Zn2InCr3S8 (R-3m) by DFT-r2SCAN => computed band gap 1.75 eV
ordered Ge0.125Si0.875 (No. 215) by DFT-HSE06 => computed band gap 0.95 eV
molybdenum zinc nitride Mo3Zn3N (No. 227) by DFT-r2SCAN => bulk modulus 233 GPa
anti-K2NiF4-type Ca4Sb2O by DFT-r2SCAN => bulk modulus 54 GPa
silver cadmium indium sulfide AgCd2InS4 (No. 31), temperature: 300 by r2SCAN+rVV10 => lattice thermal conductivity along c at 300 K by the Boltzmann equation in r2SCAN 1.95 W/(m K)
CoTi2O5 (Cmcm) by Boltzmann equation in the hybrid HSE06 (remark: without scattering by spins) => ratio of the best direction's lattice thermal conductivity to the worst's at 300 K by the Boltzmann equation in HSE06 1.16, lattice thermal conductivity in its worst direction at 300 K by the Boltzmann equation in HSE06 7.68 W/(m K), mean lattice thermal conductivity in HSE06 at 300 K 8.15 W/(m K); vs experiment: thermal conductivity = 3.045 W/(m K) (polycrystal, 295 K, transient plane source)
CuPdSbS3 (No. 19), temperature: 300 by Boltzmann equation in the hybrid HSE06 => mean lattice thermal conductivity at 300 K by the Boltzmann equation in HSE06 3.09 W/(m K), lattice thermal conductivity in its worst direction at 300 K by the Boltzmann equation in HSE06 2.41 W/(m K), ratio of the best direction's lattice thermal conductivity to the worst's at 300 K by the Boltzmann equation in HSE06 1.81, mean width of the phonons, as a share of their frequency, at 300 K by the Boltzmann equation in HSE06 1.75 %, share of the lattice thermal conductivity that is tunnelling between modes at 300 K by the Boltzmann equation in HSE06 4.39 %
corundum-type Mg4Ta2O9 (No. 165), temperature: 300, mass of: Ta, mass: 92.9 by Boltzmann equation in r2SCAN, with Ta's mass set to 92.9 => share of the lattice thermal conductivity that is tunnelling between modes at 300 K by the Boltzmann equation in r2SCAN, with one element's mass changed 7.09 %, share of the heat-carrying phonons' scattering that is by four-phonon collisions at 300 K by the Boltzmann equation in r2SCAN, with one element's mass changed 3.8 %, free path beyond which half of the heat is carried at 300 K by the Boltzmann equation in r2SCAN, with one element's mass changed 50.3 nm, lattice thermal conductivity along a at 300 K by the Boltzmann equation in r2SCAN, with one element's mass changed 8.48 W/(m K), lattice thermal conductivity along b at 300 K by the Boltzmann equation in r2SCAN, with one element's mass changed 8.48 W/(m K), lattice thermal conductivity along c at 300 K by the Boltzmann equation in r2SCAN, with one element's mass changed 9.22 W/(m K)
Ir2SnSb (Pmc21) by r2SCAN+rVV10 => density 13.82 g/cm³, energy above competing phases 17 meV/atom, cohesive energy 5.64 eV/atom, states at Fermi level 0.21 per eV per atom
calcium titanium oxide CaTi2O5 (No. 59) by r2SCAN+rVV10 => formation energy -3.43 eV per atom
InAsSe (No. 62), temperature: 300, mass of: Se, mass: 240.0 by Boltzmann equation in r2SCAN+rVV10, with Se's mass set to 240 => mean lattice thermal conductivity at 300 K by the Boltzmann equation in r2SCAN, with one element's mass changed 4.47 W/(m K), lattice thermal conductivity in its best direction at 300 K by the Boltzmann equation in r2SCAN, with one element's mass changed 9.18 W/(m K), lattice thermal conductivity in its worst direction at 300 K by the Boltzmann equation in r2SCAN, with one element's mass changed 0.93 W/(m K), ratio of the best direction's lattice thermal conductivity to the worst's at 300 K by the Boltzmann equation in r2SCAN, with one element's mass changed 9.85, mean lattice thermal conductivity with one isotope of each element at 300 K by the Boltzmann equation in r2SCAN, with one element's mass changed 4.58 W/(m K), mean width of the phonons, as a share of their frequency, at 300 K by the Boltzmann equation in r2SCAN, with one element's mass changed 1.09 %
Li2GeO3 (No. 36) by HSEsol => volume 10.4 Å³ per atom; vs experiment: volume = 10.66 Å³/atom (diffraction)